Computed values

Formula	Space group	Case	Theory	Remark	Result	measured
CuAu-ordered AlGaAs$_2$	No. 115	-	HSE06@PBE	-	calculated smallest direct gap 2.016 eV	-
ZrHfS$_2$Se$_2$	No. 6	uniaxial [010] strain of +2.4%	HSE06@PBE	-	calculated band gap 1.3 eV	-
cubic barium tin oxide	-	-	r²SCAN	-	volume 14 Å³/atom	volume = 13.87 Å³/atom (diffraction)
Cd$_4$SSe$_2$Te	No. 6	-	SCAN	-	hole mass (harmonic mean over directions) 0.242 m_e	-
Bi$_4$As	No. 139	-	WC	-	density of states within about 0.2 eV of the Fermi level 0.663 states/eV per atom	-
InNaCs$_2$F$_6$ double perovskite	-	-	LDA	-	Poisson's ratio (Hill average) 0.278; longitudinal speed of sound in a polycrystal 4.130 km/s; transverse speed of sound in a polycrystal 2.289 km/s; elastic Debye temperature 300.1 K	-
lanthanum niobate	No. 65	-	GGA-PBE	-	formation energy -2.9 eV/atom	-
Ag$_2$NaPS$_4$	No. 121	-	PET-OMat-S (machine-learned potential)	-	elastic constant C44 16.58 GPa; Poisson's ratio (Hill average) 0.334; longitudinal speed of sound in a polycrystal 4.155 km/s; transverse speed of sound in a polycrystal 2.075 km/s; elastic Debye temperature 244.0 K	-
Co$_4$WNb	No. 216	uniaxial [001] strain of +3%	AM05	-	calculated band gap 0.0 eV	-
Hf3SnO8	P-4m2	at 6 GPa	GGA-PBE	doubtful	hole mass (harmonic mean over directions) 1.605 m_e	-
TaHfC$_2$	No. 123	in the TiTaC$_2$ lattice	GGA-PBE	-	elastic Debye temperature 631.8 K	-
lutetium tantalate	No. 141	-	r2SCAN+rVV10	doubtful: it includes the strain energy of another functional's geometry	formation energy -3.5 eV/atom	-
wurtzite cadmium telluride	No. 186	uniaxial [1$\bar{1}$00] strain of +0.5%	LDA	-	hole mass (harmonic mean over directions) 0.154 m_e; energy relative to the unstrained cell 0.110 meV/atom; uniaxial stress, positive in tension 0.215 GPa	unstrained CdTe (F-43m): hole mass = 0.72 mₑ (of the heavy hole)
In6AlAs5Sb2	Cm	-	PET-OMat-S (machine-learned potential)	-	volume 31 Å³/atom	-
cubic sodium magnesium fluoride	-	-	PET-OMAD-S (machine-learned potential)	-	volume 12 Å³/atom	NaMgF3 (Pnma): volume = 11.28 Å³/atom (diffraction)
In$_2$NAs	No. 115	-	GGA-PBEsol	-	density 6.254 g/cm³; mean distance to the nearest neighbour 2.324 Å; lattice constant a 3.904 Å; lattice constant c 5.549 Å; mean distance from the N site to its 4 nearest neighbours 2.243 Å	-